First-principles data

With r2SCAN+rVV10, we obtain for Rb6As2Te7 (P-1) a cell volume per atom of 37.1 Å³ per atom.
With r²SCAN, we obtain for Zr$_2$SbP (P6$_3$/mmc, hexagonal) a cell volume per atom of 21.3 Å³ per atom.
In the lab, ZrCl3 (C2/m) shows a volume of 40.84 Å³/atom (diffraction). With r2SCAN+rVV10, we obtain for zirconium(III) chloride (ZrCl$_3$) (Cmcm, orthorhombic) a cell volume per atom of 23.9 Å³ per atom.
Calculations on La$_2$BrCl$_5$ (Pm, monoclinic) with r2SCAN+rVV10 yield a cell volume per atom of 27.1 Å³ per atom.
Calculations on Cs4KMnS4 (C2/c) with GGA-PBE yield a cell volume per atom of 38.9 Å³ per atom.
Calculations on KFeCuAs$_2$ (I-4m2, tetragonal) with r²SCAN yield a cell volume per atom of 21.3 Å³ per atom.
With r2SCAN+rVV10, we obtain for monoamminelithium chloride (Li(NH$_3$)Cl) (P2$_1$, monoclinic) a cell volume per atom of 11.4 Å³ per atom.
Calculations on MnPt2(CN)4 (P-1) with GGA-PBEsol yield a cell volume per atom of 12.1 Å³ per atom.
Experiment gives Gd2CuO4 (I4/mmm) a volume of 12.85 Å³/atom (diffraction). With r²SCAN, we obtain for Gd2CuO4 (Cmce) a cell volume per atom of 12.9 Å³ per atom.
With r2SCAN+rVV10, we obtain for Ac$_2$PbBiSb$_3$ (P-4m2, tetragonal) a cell volume per atom of 35.5 Å³ per atom.
When Ag2CO3 (P21/m) is measured, the volume is 12.57 Å³/atom (diffraction). Calculations on disilver carbonate (Ag$_2$CO$_3$) (Pm, monoclinic) with r²SCAN yield a cell volume per atom of 13.0 Å³ per atom.
Calculations on MnH2P2O5 (C2) with r2SCAN+U yield a cell volume per atom of 15.8 Å³ per atom.
With r2SCAN+rVV10, we obtain for InSnCl3 (Cmcm) a cell volume per atom of 28.9 Å³ per atom.
Calculations on KMnBr$_3$ (Pnma, orthorhombic) with r2SCAN+U+rVV10 yield a cell volume per atom of 28.1 Å³ per atom.
Calculations on high-temperature barium metasilicate with GGA-PBE yield a cell volume per atom of 16.6 Å³ per atom.
With r²SCAN, we obtain for LiAgIn$_2$Te$_4$ (P-42c, tetragonal) a cell volume per atom of 33.7 Å³ per atom.